Compound	Symmetry	Case	Theory	Remark	Result	experiment
LiCdP	F-43m, No. 216	lattice fixed to that of LiZnP	PBE+D3	-	calculated bandgap energy 1.15 eV	unstrained LiCdP (half-Heusler, F-43m): band gap 1.3 eV
alpha-titanium	P6_3/mmc, No. 194	-	MACE-MPA-0 (machine-learned potential)	-	mean atomic volume 17.3 Å³/atom	volume 17.66 Å³/atom (diffraction)
ordered Ba0.5Sr0.5Zr0.5Ti0.5O3	I-4, No. 82	-	B3LYP	-	calculated bandgap energy 4.39 eV	-
Al5BAs6	P3m1, No. 156	-	LAK	-	calculated bandgap energy 0.67 eV	-
ordered Ge0.5Si0.5O2	Cmmm, No. 65	+1% strain applied along the [100] axis	DFT-PBE	without LO-TO splitting	highest optical phonon frequency at Γ 838 cm⁻¹	-
low quartz (silicon(IV) oxide)	-	under biaxial strain of -1% in the (0001) plane	PET-OMat-S+D3(BJ) (machine-learned potential)	-	energy relative to the unstrained structure 0.722 meV/atom; average in-plane stress (tensile positive) -0.936 GPa	-
PTaO4	Cmmm	+3% uniaxial strain along [010]	PET-OMAD-S (machine-learned potential)	without LO-TO splitting	highest optical phonon frequency at Γ 728 cm⁻¹	-
ordered Zr0.75Hf0.25O2	Amm2, No. 38	-	DFT-PBEsol	-	mean atomic volume 11.0 Å³/atom	-
GaAl2BAs4	Cm, No. 8	-	DFT-PBEsol	doubtful: the result may have an error that comes from the set-up or the analysis	mean first-shell distance at the As site 2.329 Å	-
ordered CdSn0.5Ge0.5O3	R3, No. 146	under biaxial strain of +0.5% in the (0001) plane	DFT-PBE	-	out-of-plane strain normal to (0001) -0.493 %	-
ThPt2Si2	P4/nmm	-	DFT-PBEsol	-	near-Fermi-level density of states (DOS, window half-width ≈ 0.2 eV) 0.330 states/eV per atom	-
cadmium indium selenide	I-4, No. 82	lattice fixed to that of ZnIn2Se4	HSE06@PBE	-	calculated direct band gap 1.581 eV	unstrained CdIn2Se4 (β, I-4): smallest direct gap 1.49 eV (absorption edge)